According to DFT-PBEsol, ThRu3Si2 (P6/mmm) has a V/N of 16 Å³ per atom.
In experiments on unstrained CsSnI3 (Pnma), the volume is 43.59 Å³/atom (300 K, diffraction). At the DFT-r2SCAN level, α-caesium tin iodide (Pm-3m) (+0.8% uniaxial strain along [001]) shows a V/N of 49 Å³ per atom.
At the MACE-MPA-0 (machine-learned potential) level, GeC2O6 (C2) shows a V/N of 10 Å³ per atom.
In the lab, Bi (R-3m) shows a volume of 34.99 Å³/atom (4 K, diffraction). According to RPBE, simple cubic elemental bismuth (Pm-3m) has a V/N of 36 Å³ per atom.